First-principles data

Compound, Symmetry, System, Functional, Remark, Result, expt.
Ag₄CdSc₅, "P4/mmm, #123", -, DFT-PBEsol, -, lowest optical phonon at the zone centre (negative if imaginary) 51.21 cm⁻¹, -
ordered Zr₀.₇₅Ti₀.₂₅O₂, "Cmmm, #65", -, WC, -, theoretical band gap 2.6 eV, -
IrTi₇, "P2/m, #10", -, AM05, doubtful: it includes the strain energy of another functional's geometry, energy relative to the Fm-3m structure -110.5 meV/atom, -
Al₂CoGaGeSc₃Sn, "Ima2, #46", -, DFT-r2SCAN, -, energy of formation -0.7 eV per atom, -
HgPb₃SSe₃, "Pm, #6", -, DFT-PBEsol, without LO-TO splitting, top optical phonon 230 cm⁻¹, -
PbS₂, "P4/nmm, #129", in the NpS₂ lattice, PET-OMat-S (machine-learned potential), without LO-TO splitting, top optical phonon 252 cm⁻¹, -
Y5Cu4Al, P4/mmm, -, r2SCAN+SOC, -, density of states within about 0.2 eV of the Fermi level 0.584 states/eV per atom, -
LuYAsSb, R3m, on the lattice of LaYAsSb, DFT-PBEsol, -, bulk modulus 44 GPa, -
Ge₂Ta, "Pnma, #62", -, DFT-HSE06, -, density of states within about 0.4 eV of the Fermi level 0.360 states/eV per atom, -
B₂Fe₂N₃Y₃, "I4/mmm, #139", opposite spins on successive (101) layers, optB86b-vdW, doubtful: it includes the strain energy of another functional's geometry, energy relative to the ferromagnetic start 117.7 meV per Fe atom, -
AsBaRu, "P4/nmm, #129", -, BEEF-vdW, -, density of states within about 0.2 eV of the Fermi level 0.710 states/eV per atom, -
MnNiSn, P63/mmc, -, DFT-PBEsol, -, lowest optical phonon at the zone centre (negative if imaginary) 78.84 cm⁻¹, -
Ga₅NP₄, "Imm2, #44", -, DFT-r2SCAN, -, volume 18 Å³ per atom, -
C₁₂H₂₄MnN₆O₂S₄, "P2₁/c, #14", external pressure of 2 GPa, Hartree-Fock, -, largest spin moment on one atom 4.561 μB, -
tetragonal O₇Ru₂Sr₃, -, +1% (110) biaxial strain, DFT-HSE06, -, density of states within about 0.4 eV of the Fermi level 0.191 states/eV per atom; spin polarisation near the Fermi level -95.92 %; largest spin moment on one atom 1.263 μB, -
Al₂BiInP₂, "Imm2, #44", -, PET-OMAD-S (machine-learned potential), -, volume 25 Å³ per atom, -
Al₂Cd₂Se₃Te₂, "P-3m1, #164", -3% (0001) biaxial strain, HSE06+D3, -, lattice constant a 3.988 Å; lattice constant c 17.09 Å; density 5.437 g/cm³; mean distance to the nearest neighbour 2.525 Å; shortest distance from Al to its first shell of neighbours 2.289 Å; longest distance from Al to its first shell of neighbours 2.289 Å, -
AuInSe₃Zn, "Cc, #9", "P1 ordering, 71% unlike pairs", DFT-PBEsol, -, volume 25 Å³ per atom, -
AgAl₂Ba, "R-3m, #166", -, PET-OMat-S (machine-learned potential), -, shear modulus (Hill average) 21.50 GPa; Young's modulus (Hill average) 54.60 GPa; elastic constant C11 89.39 GPa; elastic constant C12 31.75 GPa; elastic constant C13 17.19 GPa; elastic constant C33 57.63 GPa, -
CaZrP2O8, C2/m, -, DFT-PBEsol, -, mean electron mass 1.52 electron masses, -
Al4PAs3, Amm2, -, PET-OMAD-S+D3(BJ) (machine-learned potential), -, energy of formation -0.4 eV per atom, -
AlF₆Mo, "Fm-3m, #225", -, DFT-r2SCAN, -, energy of formation -3.2 eV per atom, -
BrCN, "P4/nmm, #129", -, HSE06+D3, -, volume 25 Å³ per atom, -
AgAl₅CuIr, "P3m1, #156", -, MACE-MPA-0 (machine-learned potential), -, elastic constant C11 176.7 GPa; elastic constant C12 106.9 GPa; elastic constant C13 56.33 GPa; elastic constant C33 184.6 GPa; elastic constant C44 21.32 GPa, -
Co₄FeMn₃, "P4/mmm, #123", -, DFT-r2SCAN, -, net moment 2.1 μB per atom, -
VAu4, C2/m, -1.6% biaxial strain in the (001) plane, DFT-HSE06, -, "density of states within about 0.4 eV of the Fermi level 0.227 states/eV per atom; largest spin moment on one atom 2.554 μB; energy relative to the unstrained cell 4.311 meV/atom; mean in-plane stress, positive in tension -2.644 GPa", "unstrained VAu4 (I4/m): ordered moment = 1 μB (for V, pulsed-field magnetization)"
HfO₈Sn₃, "Cmmm, #65", -0.75% (100) biaxial strain, DFT-PBEsol, without LO-TO splitting, top optical phonon 770 cm⁻¹, -
Pd₂Y₃Zn₄, "C2/m, #12", -, DFT-r2SCAN, -, density of states within about 0.2 eV of the Fermi level 0.642 states/eV per atom, -
HfNbSi₂TaW, "Amm2, #38", -, DFT-HSE06, doubtful: it includes the strain energy of another functional's geometry, energy relative to the Cm order 0.472 meV/atom, -
NSc₂TiZn, "P4/mmm, #123", -4.5% axial strain along [001] at fixed cross-section, r2SCAN+rVV10, -, density of states within about 0.2 eV of the Fermi level 0.509 states/eV per atom, -
CIn₂Sn, "P6₃/mmc, #194", -, DFT (LDA), -, volume 19 Å³ per atom, -
ErPtSb, "P4₂/mmc, #131", -, r2SCAN+SOC, -, "density of states within about 0.4 eV of the Fermi level 1.464 states/eV per atom; largest spin moment on one atom 2.710 μB; largest orbital moment on one atom, in size 1.087 μB", -